{"compound": "MnP-type nickel monosilicide", "space_group": "Pnma", "system": "-2% (010) biaxial strain", "method": "LDA", "volume [Å³ per atom]": 11.3, "observed": "unstrained NiSi (Pnma): volume = 12.10 Å³/atom (diffraction)"}
{"compound": "TiSiC₂", "space_group": "R3m", "system": "uniaxial [0001] strain of -0.8%", "method": "PBE", "mean electron mass [electron masses]": 0.78}
{"compound": "TiTaSi₄", "space_group": "Amm2", "method": "PBEsol", "density of states within about 0.2 eV of the Fermi level [states/eV per atom]": 0.433}
{"compound": "CsCl-type PtHf", "method": "PBEsol", "theoretical band gap [eV]": 0.00}
{"compound": "PbGeSTe", "space_group": "R3m", "method": "r2SCAN", "volume [Å³ per atom]": 27.8}
{"compound": "fluorite HfH2", "space_group": "Fm-3m", "method": "PBEsol", "density [g/cm³]": 11.76, "mean distance to the nearest neighbour [Å]": 2.023, "lattice constant a [Å]": 4.672, "mean distance from the Hf site to its 8 nearest neighbours [Å]": 2.023, "observed": "HfH2 (tetragonal, I4/mmm): density = 11.4 g/cm³ (298 K)"}
{"compound": "TiInN2", "space_group": "P4/mmm", "method": "PET-OMat-S (machine-learned potential)", "volume [Å³ per atom]": 11.5}
{"compound": "PdRu", "space_group": "P4/mmm", "method": "PBEsol", "elastic Debye temperature [K]": 443.6}
{"compound": "Ta₄Nb₃C₇", "space_group": "R-3m", "method": "PBEsol", "energy of formation [eV per atom]": -0.67}
{"compound": "CdZnSn2O6", "space_group": "R3", "system": "+3% biaxial strain in the (10-10) plane", "method": "PBEsol", "theoretical band gap [eV]": 1.07}
{"compound": "bismuth oxide", "space_group": "P-3m1", "method": "r2SCAN", "volume [Å³ per atom]": 15.4, "observed": "Bi2O3 (P-421c): volume = 16.88 Å³/atom (diffraction)"}
{"compound": "SnGeBi4Te8", "system": "sheet, +2% uniaxial strain in its plane, at right angles to a shortest lattice vector, other dimensions held", "method": "optB86b-vdW", "remark": "doubtful", "electron affinity [eV]": 5.16}